According to r2SCAN+D3(BJ), SrBi2S4 (space group R3m, no. 160) (R3m-type order, 10% pairs of dissimilar atoms) has a computed band gap E_g of 0.00 eV. According to CHGNet 0.3.0 (machine-learned potential), scheelite-type YVO4 (space group I41/a, no. 88) (at p = 3 GPa) has an average volume per atom of 12.0 A^3/atom. As measured, YVO4 (I41/amd) at ambient pressure has a volume of 13.28 Å³/atom (diffraction). At the r²SCAN level, Ag5PdAl9 (space group R3, no. 146) (+3.6% isotropic strain within the (10-10) plane) shows a density of electronic states g(E) within roughly 0.4 eV on either side of the Fermi level of 0.278 states/eV per atom, a strain energy per atom of 21.28 meV per atom and an average in-plane normal stress (+ tensile, − compressive) of 4.912 GPa. According to r2SCAN-L, SnAsS3 (space group R-3, no. 148) (remark: doubtful: it includes the strain energy of another functional's geometry) has a heat of formation of -0.17 eV atom⁻¹. At the GGA-PBEsol level, Sc3CoCu2 (space group P4/mmm) shows a magnetization M of 0.07 μB/atom. At the HSE06 level, ZnBeSeTe (space group P3m1, no. 156) (remark: doubtful: it includes the strain energy of another functional's geometry) shows a heat of formation of -0.64 eV atom⁻¹. According to r2SCAN+D3(BJ)-ATM, HfTi3O8 (space group Immm) (-0.8% uniaxial strain along [100]) has an average volume per atom of 10.9 A^3/atom. According to r²SCAN, CaMgMo2N6 (space group P1, no. 1) (-1% isotropic strain within the (010) plane) has an average volume per atom of 13.8 A^3/atom. At the GGA-PBEsol level, TaWMo2C4 (space group P3m1, no. 156) (+1% isotropic strain within the (0001) plane) shows an average volume per atom of 10.6 A^3/atom. At the HSE06 level, La2TaNbO8 (space group C2, no. 5) (-1.6% isotropic strain within the (100) plane) shows a longest O–neighbour distance in the first coordination sphere of 1.938 angstrom. At the GGA-PBEsol level, Co5CuAl4 (space group P4/mmm, no. 123) shows a density ρ of 6.942 g/cm3, a mean nearest-neighbor separation of 2.425 angstrom, a lattice parameter a of 2.822 angstrom, a cell parameter along the c axis of 14.00 angstrom and a mean first-shell distance ⟨R⟩ for the Co site of 2.525 angstrom. At the LDA level, Hf2NbSn (space group Cmcm) shows a computed band gap E_g of 0.00 eV. At the rVV10 level, NbPt4Se8Te2 (space group P3m1, no. 156) shows a density of electronic states g(E) within roughly 0.4 eV on either side of the Fermi level of 0.390 states/eV per atom, an arithmetic mean of the Voigt and Reuss shear moduli of 25.85 GPa, a Hill-averaged Young's modulus of 65.63 GPa, a single-crystal elastic constant C11 of 134.2 GPa, a single-crystal elastic constant C12 of 44.46 GPa and a single-crystal elastic constant C13 of 30.51 GPa. At the mBEEF level, Rb2AgCuTe2 (space group P-6m2, no. 187) shows a hole conductivity effective mass (directional harmonic mean) of 0.178 m_0. According to r2SCAN+rVV10, C12H12Cl4N2Pt (space group P-1, no. 2) (remark: doubtful: it includes the strain energy of another functional's geometry) has a heat of formation of -0.22 eV atom⁻¹. According to LDA, SmIr3B (space group Pm-3m, no. 221) has a magnetization M of 1.02 μB/atom. At the GGA-PBEsol level, ZnFeCr3AlSe8 (space group R3m) (remark: not the ground state) shows a magnetization M of 0.93 μB/atom. According to GGA-PBEsol, Fe2PdMn6 (space group C2/m, no. 12) (using the Fe2PdNi6 cell parameters) (remark: doubtful) has a density of electronic states g(E) within roughly 0.2 eV on either side of the Fermi level of 1.228 states/eV per atom, a near-E_F spin polarization of 2.20 % and a maximum spin magnetic moment on a single atom of 2.090 μB. According to GGA-PBEsol, Ti3Mo5 (space group Cmmm, no. 65) has a density of electronic states g(E) within roughly 0.2 eV on either side of the Fermi level of 1.291 states/eV per atom. According to BEEF-vdW, TiNi4Al3 (space group I4/mmm, no. 139) has a heat of formation of -0.64 eV atom⁻¹. At the LDA level, CClN (space group I4mm, no. 107) (at p = 1.5 GPa) shows an average volume per atom of 18.3 A^3/atom. Measurements on CClN (Pmmn) at ambient pressure find a volume of 21.63 Å³/atom (diffraction). At the r²SCAN level, In3N2As (space group I-4m2) shows a Θ_D (elastic) of 281.9 K. According to HSE06+D3, PS3F (space group Pc) has an average volume per atom of 24.0 A^3/atom. According to GGA-PBEsol, CrRu2Ni9 (space group P4/mmm) has a density of electronic states g(E) within roughly 0.4 eV on either side of the Fermi level of 1.670 states/eV per atom, a near-E_F spin polarization of 12.49 %, an arithmetic mean of the Voigt and Reuss shear moduli of 108.8 GPa, a Hill-averaged Young's modulus of 284.0 GPa, a single-crystal elastic constant C11 of 333.0 GPa and a single-crystal elastic constant C12 of 201.3 GPa. According to GW (G0W0@HSE06), Rb2CuAuCl2Br4 (space group I4/mmm, no. 139) (at p = 1 GPa) has a computed smallest valence-to-conduction band gap at the same k-point of 1.134 eV. According to LAK, YSc2SiC (space group P4/mmm, no. 123) has a density of electronic states g(E) within roughly 0.2 eV on either side of the Fermi level of 0.447 states/eV per atom. At the PET-OMat-S (machine-learned potential) level, Pt3CoGe4 (space group Pm, no. 6) shows a bulk modulus K of 141 GPa. At the LDA level, HfTiTa2Si8 (space group P2, no. 3) (remark: doubtful: it includes the strain energy of another functional's geometry) shows a heat of formation of -0.58 eV atom⁻¹. At the PET-MAD-S 1.6 (machine-learned potential) level, Li2AgAuSb4 (space group P1) (remark: without LO-TO splitting) shows a maximum zone-center phonon frequency (no LO-TO splitting) of 295 cm-1. At the r²SCAN level, Au2CuSn (space group Fm-3m, no. 225) shows an average volume per atom of 17.7 A^3/atom. According to HLE17, AlSCl (space group R3m, no. 160) has a median energy of optical transitions of 8.982 eV. At the r2SCAN+SOC level, CeFe2Mg3 (space group P6/mmm, no. 191) (using the CeFe2Al3 cell parameters) (remark: doubtful) shows a magnetization M of 0.01 μB/atom.